{"compound": "zirconium nickel tin half-Heusler", "experiment": "smallest direct gap 1.0 eV (half-Heusler, single crystal, optical reflectivity with Kramers-Kronig analysis)", "method": "HSE06+D3", "computed minimum direct band gap [eV]": 1.21}
{"compound": "rhombohedral thallium bismuth sulfide (TlBiS2)", "space_group": "R-3m, no. 166", "experiment": "volume 26.59 Å³/atom (295 K, diffraction)", "method": "vdW-DF2", "volume [Å³ per atom]": 30}